DFT results

r2SCAN predicts that Hg6S3SeTe2 (space group C2/m) has a formation energy from the elements of -0.06 eV per atom.
WC predicts that Sr4N2ClI (space group R-3m) (remark: doubtful: it includes the strain energy of another functional's geometry) has a formation energy from the elements of -1.40 eV per atom.
r2SCAN+rVV10 gives CdIn4P4Se (space group R3m) a formation energy from the elements of -0.42 eV per atom.
PET-OMat-S+D3(BJ) (machine-learned potential) predicts that Mg3HgSe2Te2 (space group R3m) has a formation energy from the elements of -0.80 eV per atom.
HSE06 predicts that Hg3Mg3O8Zn2 (space group P4mm) has a formation energy from the elements of -1.30 eV per atom.
MACE-MPA-0+D3(BJ) (machine-learned potential) predicts that Ba2In2O5 (space group P21/c) has a formation energy from the elements of -2.11 eV per atom.
AM05 predicts that NaTl2NbSe4 (space group I-42m) has a formation energy from the elements of -0.65 eV per atom.
PET-OMat-S (machine-learned potential) gives AlB2InP4 (space group Pm) a formation energy from the elements of -0.04 eV per atom.
MACE-MPA-0 (machine-learned potential) gives MnNaSb (space group P4/nmm) (remark: not the ground state) a formation energy from the elements of -0.05 eV per atom.
r2SCAN gives HgSn2Te5Zn2 (space group Imm2) a formation energy from the elements of -0.20 eV per atom.
r2SCAN gives Cs2Na2S3SeZr (space group P1) a formation energy from the elements of -1.57 eV per atom.
revTPSS gives ScAgTe2 (space group R3m) (remark: doubtful: it includes the strain energy of another functional's geometry) a formation energy from the elements of -0.77 eV per atom.
LDA gives NTi3 (space group P6322) a formation energy from the elements of -1.19 eV per atom.
MACE-MPA-0 (machine-learned potential) predicts that AgNiSrZn2 (space group Cmcm) has a formation energy from the elements of -0.18 eV per atom.
SevenNet-l3i5 (machine-learned potential) predicts that AgAl2MgSr (space group Imm2) has a formation energy from the elements of -0.26 eV per atom.
LDA predicts that Na2IrNi (space group R3m) (remark: doubtful: it includes the strain energy of another functional's geometry) has a formation energy from the elements of 0.44 eV per atom.
HSE06 gives Al6Ir4NbTa (space group I4/mmm) a formation energy from the elements of -0.90 eV per atom.
MACE-MPA-0 (machine-learned potential) gives AlCe2O6Ti (space group R-3) a formation energy from the elements of -3.30 eV per atom.
LAK predicts that CoGaNi2 (space group P4/mmm) (remark: doubtful: it includes the strain energy of another functional's geometry) has a formation energy from the elements of -0.14 eV per atom.
LDA gives Cu3Pt (space group I4/mmm) a formation energy from the elements of -0.11 eV per atom. In the lab, Cu3Pt (Pm-3m) shows a formation enthalpy of -43.19 kJ/mol (powder, direct synthesis calorimetry).
rVV10 predicts that AsBa2La2P (space group Imma) (remark: doubtful: it includes the strain energy of another functional's geometry) has a formation energy from the elements of -0.84 eV per atom.
GAM predicts that AgCu3Sn2Y4 (space group Cm) (remark: doubtful: it relaxed to a cell whose proportions differ from the given one's by over 8%) has a formation energy from the elements of -0.28 eV per atom.
HSE06 predicts that PdPt5Ge3 (space group Amm2) has a formation energy from the elements of -0.59 eV per atom.
BEEF-vdW gives TaNbRuCu (space group P2/m) a formation energy from the elements of -0.06 eV per atom.
PBEsol gives S2SeZn3 (space group P63mc) a formation energy from the elements of -0.76 eV per atom.
rVV10 gives Se5V2 (space group P21/m) a formation energy from the elements of -0.35 eV per atom.
r2SCAN gives Ge2LaPt2Sc (space group P-3m1) a formation energy from the elements of -1.21 eV per atom.
HSE06 gives HfSnZr (space group I4mm) a formation energy from the elements of -0.43 eV per atom.
HSE06 gives FeLa2MgO6 (space group R-3) a formation energy from the elements of -2.78 eV per atom.
RPA@r2SCAN predicts that KSTl (space group P3m1) has a formation energy from the elements of -0.87 eV per atom.
PET-OMAD-S (machine-learned potential) gives CuPtZr4 (space group I422) a formation energy from the elements of -0.46 eV per atom.
PET-OMat-S (machine-learned potential) predicts that InRu2Zr (space group Fm-3m) has a formation energy from the elements of -0.36 eV per atom.